DFT results

Ru7Pt (Fmm2), -2% uniaxial strain along [010] by r²SCAN -> density of states within about 0.2 eV of the Fermi energy 0.830 states/eV per atom, elastic strain energy 10.66 meV atom⁻¹, uniaxial tensile stress (negative in compression) -12.14 GPa
Ca2SbH (P4/nmm) by r²SCAN -> elastic constant C13 16.35 GPa, elastic constant C33 119.4 GPa, elastic constant C44 26.16 GPa, Voigt-Reuss-Hill Poisson ratio ν_VRH 0.201, longitudinal wave velocity of the polycrystalline aggregate 4.944 km/s, transverse sound velocity vt of the polycrystalline aggregate 3.025 km/s
In2Ga4Te5Se (Cm) by LDA -> average electron effective mass 0.15 m₀
HfTe5 (Cmcm), -1.5% uniaxial strain along [100] by HSE06+D3(BJ) -> theoretical band gap 0.0 eV [experiment: unstrained HfTe5 (Cmcm): band gap 0.01 eV (single crystal, 4.2 K, magneto-infrared Landau level spectroscopy)]
MgNi5Sn (P4/mmm), on the lattice of MgPd5Sn by r²SCAN -> density of states within about 0.2 eV of the Fermi energy 0.817 states/eV per atom, degree of spin polarisation around EF -63.35 %, Voigt–Reuss–Hill shear modulus 21.21 GPa, Hill-averaged Young's modulus 52.51 GPa, elastic constant C11 49.02 GPa, elastic constant C12 15.87 GPa
Lu3O8 (P-62m) by HSE06 -> ΔEf -1.3 eV/atom
Na2ScPSe2S2 (P2/m) by HSE06 -> theoretical lowest direct bandgap 1.959 eV, harmonic average of the effective mass of holes over crystal directions 0.352 m₀
CsKTi2O12I2 (C2), +2.4% biaxial strain in the (001) plane, other dimensions held by HSE06 -> theoretical band gap 3.6 eV
NdSH (P4/nmm) by revM06 -> largest single-site spin moment (m_max) 3.186 μ_B
AgInTe2 (I-42d), +1% biaxial strain in the (100) plane by TASK -> theoretical band gap 1.1 eV [experiment: unstrained AgInTe2 (chalcopyrite, I-42d): band gap 0.96 eV]
BiGaTe3 (R3m), on the lattice of BiSbTe3 by r²SCAN -> average nearest-neighbor distance 3.046 Å, average distance from the Ga site to its 6 nearest neighbors 3.101 Å
UPd2Al3 (P6/mmm) by r²SCAN (remark: not the ground state) -> density of states within about 0.2 eV of the Fermi energy 0.571 states/eV per atom, degree of spin polarisation around EF 35.99 %, Voigt–Reuss–Hill shear modulus 75.49 GPa, Hill-averaged Young's modulus 188.6 GPa, elastic constant C11 217.8 GPa, elastic constant C12 73.49 GPa
Bi2GeO5 (Cmc21), +2% biaxial strain in the (100) plane by GGA-PBEsol -> average electron effective mass 0.44 m₀
ScAgMo2O8 (P-3m1) by HSE06 -> length of lattice vector a 5.804 Å, lattice constant c 6.572 Å, theoretical density 4.094 g/cm³, average nearest-neighbor distance 1.846 Å
Sr3HfMn2O9 (P-3m1) by SevenNet-l3i5 (machine-learned potential) -> volume 12 A^3/atom
CoNiCl6 (P-31m) by r2SCAN+rVV10 -> total magnetic moment per atom 0.1 Bohr magnetons per atom
Ge3Sn2SeTe4 (Imm2), +3% biaxial strain in the (001) plane by SOGGA -> volume 28 A^3/atom
Fe10MnCo (P-1) by r²SCAN (remark: doubtful: the run may have ended in a false, metastable or unconverged electronic or spin state) -> ΔEf 0.0 eV/atom
Na2PdNiO4 (P2/m), spins parallel by GGA-PBEsol -> total magnetic moment per atom 0.2 Bohr magnetons per atom
TiNi3 (Pmmn) by r²SCAN -> theoretical density 8.112 g/cm³, average nearest-neighbor distance 2.490 Å, length of lattice vector a 4.067 Å, lattice constant b 5.052 Å, lattice constant c 4.463 Å, average distance from the Ti site to its 12 nearest neighbors 2.542 Å
Mn2Au4Cu3 (C2/m) by LDA (remark: doubtful: it includes the strain energy of another functional's geometry) -> ΔEf 0.1 eV/atom
TaReTe4 (Pmma) by optB88-vdW (remark: doubtful) -> average electron effective mass 1.03 m₀
NbZrW2C4 (P2/m) by HSE06 -> ΔEf -0.4 eV/atom
polar orthorhombic ZrO2, +3% biaxial strain in the (010) plane, other dimensions held by revTPSS -> theoretical lowest direct bandgap 4.310 eV [experiment: unstrained ZrO2 (monoclinic, P21/c): smallest direct gap 5.3 eV (electron energy loss spectroscopy)]
V2Se3Te (R3m) by HISS -> total magnetic moment per atom 0.3 Bohr magnetons per atom
Bi3GaS3Te3 (Pm) by HSE06 -> theoretical band gap 1.1 eV
Mn16SnGe (C2/m) by GGA-PBEsol (remark: doubtful: the average over energy may be far from the value at the Fermi level itself, and can even change the other way) -> density of states within about 0.4 eV of the Fermi energy 1.206 states/eV per atom
SeS (P1), +3% biaxial strain in the (001) plane, other dimensions held by DSH -> theoretical band gap 3.4 eV
In8Bi2AsP3 (Pm) by r2SCAN+rVV10 -> volume 25 A^3/atom
HfTi4Se10 (P-3m1) by HSE06+D3(BJ) (remark: doubtful) -> theoretical band gap 0.3 eV
Cd2HfTiO6 (R3), +1.5% uniaxial strain along [0001] by r²SCAN (remark: doubtful) -> harmonic average of the effective mass of holes over crystal directions 1.758 m₀
ScSb (P63/mmc), started as wurtzite by HISS -> theoretical band gap 0.0 eV